Simulation summary

GeMn<sub>3</sub> in Pm-3n, No. 223 by PBEsol => bulk modulus K 242 GPa; vs expt.: GeMn3 (hexagonal, P63/mmc): bulk modulus 66 GPa (resonant ultrasound spectroscopy)
Ag<sub>2</sub>Au(100) in Immm, No. 71, 7.1 Å film by r2SCAN+SOC => work function Φ 4.4 eV
Co<sub>4</sub>Ga<sub>3</sub>Mn in R-3m, No. 166, ruthenium incorporated on the cobalt sublattice (8-fold site), 1 in 16 by r²SCAN (remark: doubtful) => total magnetization of the cell 21.64 Bohr magnetons, maximum local spin moment 3.440 Bohr magnetons
As<sub>2</sub>BeK<sub>2</sub>Rb<sub>2</sub>(11-20) in R-3m, No. 166, 11.4 Å film by r²SCAN => electron affinity 1.8 eV
LiFeMoO4Cl in P21/m by r2SCANh (remark: doubtful) => calculated maximum bandgap in the neighbourhood of the Fermi energy 1.696 eV
MgPbSe<sub>2</sub> in C2/m, No. 12, sulfur incorporated on the selenium sublattice (next to 3 Mg and 3 Pb), 1 in 16 by r²SCAN => energy of substitution -0.2 eV
Ir<sub>9</sub>Nb<sub>2</sub>Ru in P4/mmm, No. 123, neutral ruthenium vacancy defect, 48-atom cell by HSE06 => electronic DOS in a window of about ±0.4 eV centered on the Fermi energy 0.473 states/eV per atom
Sn6GeSi9 in Cm, B substituting for Si (site 8 of 9), 1 in 27 by r²SCAN => unit-cell parameter a 7.127 angstrom, unit-cell edge length b 4.116 angstrom, unit cell dimension c 27.40 angstrom, ⟨d<sub>NN</sub>⟩ (dopant site, 4-fold coordination) 2.178 angstrom, lattice volume change on a per-atom basis -1.823 %
SrMgPd2Hg in F222 by HSE06 => electronic DOS in a window of about ±0.4 eV centered on the Fermi energy 0.296 states/eV per atom
Ti5NbIr6 in Immm, (001) surface, 12.2 Å film by HISS (remark: doubtful: it includes the strain energy of another functional's geometry) => surface energy γ 3.2 J m⁻²
GeMoSi<sub>3</sub>W in P4/mmm, No. 123, neutral germanium on the molybdenum site, 48-atom cell by MS-PBEl => electronic DOS in a window of about ±0.4 eV centered on the Fermi energy 0.202 states/eV per atom
OS<sub>2</sub>W in P6/mmm, No. 191 by LAK (remark: doubtful: it includes the strain energy of another functional's geometry) => E<sub>form</sub> -0.9 eV per atom
AgF<sub>4</sub>Sr in I4/mcm, No. 140 by SevenNet-l3i5 (machine-learned potential) => E<sub>form</sub> -2.6 eV per atom
Be2ZnTe3 in Cc, Al substituting for Zn, 1 in 6 by PET-OMat-S (machine-learned potential) => energy of substitution 0.8 eV
AuFePt<sub>2</sub>(11-20) in R-3m, No. 166, 5.5 Å film by r²SCAN => electronic DOS in a window of about ±0.2 eV centered on the Fermi energy 0.616 states/eV per atom, spin polarisation in the vicinity of the Fermi level -51.59 %, maximum local spin moment 3.425 Bohr magnetons
Ag<sub>6</sub>InSr<sub>2</sub> in P-3m1, No. 164 by OFR2 => volume per atom 23 Å³/atom